Simulation summary

cadmium chloride (CdCl$_2$), ultrathin sheet by LDA => EA 4.25 eV
2H-SnS$_2$, ultrathin sheet, 2 layers by r²SCAN => EA 5.21 eV [experiment: SnS2 (P-3m1): electron affinity 4.16 eV (single crystal, 300 K, slight surface contamination, possible band bending, XPS and IPES)]
Ti$_2$Pt$_2$GeSi in #160 by PET-OMat-S (machine-learned potential) => Hill shear modulus 62.74 GPa, VRH Young's modulus 166.3 GPa, elastic stiffness constant C$_{11}$ 254.3 GPa, elastic stiffness constant C$_{12}$ 117.7 GPa, elastic stiffness constant C$_{13}$ 103.6 GPa, elastic stiffness constant C$_{33}$ 266.9 GPa
magnesium cadmium oxide (MgCd$_3$O$_4$) in #38, (010) face, 8.6 Å film by LDA (remark: doubtful: it includes the strain energy of another functional's geometry) => specific surface energy 0.93 J m⁻²
barium silver sulfide (BaAg$_2$S$_2$) in #164, (10$\bar{1}$1) face, 13.5 Å film by HSE06@PBE => calculated band gap 1.95 eV
B20 RhGe in P213, (001) surface, 7.3 Å film by GGA-PBEsol => average nearest-neighbor distance 2.478 Å, distance between the top and bottom atomic planes of the slab 5.520 Å, shortest interatomic distance 2.450 Å
(10$\bar{1}$0) SiGe surface in #186, 10.2 Å film, hydrogen-capped by r²SCAN => slab thickness between the outermost non-H nuclei 9.078 Å, minimum pair distance r$_{min}$ (H atoms omitted) 2.351 Å
Al$_3$InBP$_5$ in #8 by GGA-PBE (remark: doubtful) => hole effective mass m$_h$* harmonically averaged over directions 0.318 mₑ
NiAs-type AuSn by PET-OMAD-S (machine-learned potential) => ΔE$_f$ -0.20 eV/atom [experiment: formation enthalpy -30.8 kJ/mol, or -0.1596 eV/atom (solution calorimetry)]
α-MgCl$_2$ in #166, ultrathin sheet, 2 layers by PBEsol+D3 => hole effective mass m$_h$* harmonically averaged over directions 6.992 mₑ
indium aluminum oxide (InAlO$_3$) in #160, (11$\bar{2}$0) face, 11.4 Å film by r²SCAN => calculated E$_g$^dir 2.189 eV
Li2AuAlAs2 in R3m, neutral Au-on-Al antisite, 24 atoms per supercell by GGA-PBEsol => D(E) averaged from about 0.4 eV below to about 0.4 eV above E$_F$ 0.180 states/eV per atom
Hf2CSn MAX phase in P63/mmc by r²SCAN => cell length a 3.327 Å, length of lattice vector c 14.42 Å [experiment: a = 3.321, c = 14.37 Å (211 MAX phase, hexagonal, powder, 300 K, energy-dispersive synchrotron XRD)]
Nb$_6$BC$_3$ in #5 by r²SCAN => cell length a 8.818 Å, cell parameter along the b axis 8.596 Å, length of lattice vector c 3.226 Å
indium aluminum sulfide (InAlS$_3$) in #194 by PET-OMAD-S (machine-learned potential) => average volume per atom 20.4 Å^3/atom
gallium selenide (GaSe), ultrathin sheet by LAK => EA 3.23 eV
Hf-Zr compound HfZr in #187, neutral zirconium-site vacancy (VZr), 36-atom cell by GGA-PBEsol => D(E) averaged from about 0.4 eV below to about 0.4 eV above E$_F$ 0.985 states/eV per atom
SnPS$_3$, substitutional lead on the tin site (PbSn) in a sheet, 1 in 6 by HSE06@PBE => calculated maximum bandgap in the neighbourhood of the Fermi energy 2.377 eV, calculated gap between the highest occupied and lowest unoccupied levels 2.377 eV
NbWSe$_3$Te in #156, neutral tellurium-site vacancy (VTe), 24-atom cell, from the pure elements by rev-vdW-DF2 => formation energy E$_f$ 2.58 eV
gallium aluminum nitride (GaAlN$_2$) in #31, (100) face, 7.9 Å film by PBE+D3(BJ) (remark: doubtful: it includes the strain energy of another functional's geometry) => specific surface energy 2.39 J m⁻²
CuAlNCl in #156 by SevenNet-l3i5+D3(BJ) (machine-learned potential) => lowest optical phonon frequency at Γ (imaginary shown as negative) 77.66 cm-1
copper oxide (CuO) in #131, (101) face, 7.6 Å film by GGA-PBEsol => average nearest-neighbor distance 1.856 Å, distance between the top and bottom atomic planes of the slab 6.055 Å, shortest interatomic distance 1.819 Å
In$_3$PAsBi in #5 by GGA-PBEsol => average volume per atom 30.2 Å^3/atom
WMo3S4Se4 in P3m1, As substituting for S (site 2 of 4), 25% As by r²SCAN (remark: doubtful) => net spin magnetic moment per cell 0.444 μ_B, maximum site-projected spin moment 0.231 μ_B